Simulation summary

magnesium metatitanate (space group P4mm) by PBEsol -> mean atomic volume 12.2 Å³ per atom; vs expt.: MgTiO3 (R-3): volume = 10.25 Å³/atom (diffraction)
ZrPt4S7Se3 (space group P3m1) by HSE06 (remark: doubtful: the smearing may have much effect on the result) -> theoretical direct gap E_g,dir 1.162 eV
cadmium dolomite (MgCdC2O6) by B1WC -> theoretical E_g 5.33 eV
Ni3AuSn2Sb (space group Cm), +1% biaxial strain in the (001) plane by PBEsol -> theoretical E_g 0.00 eV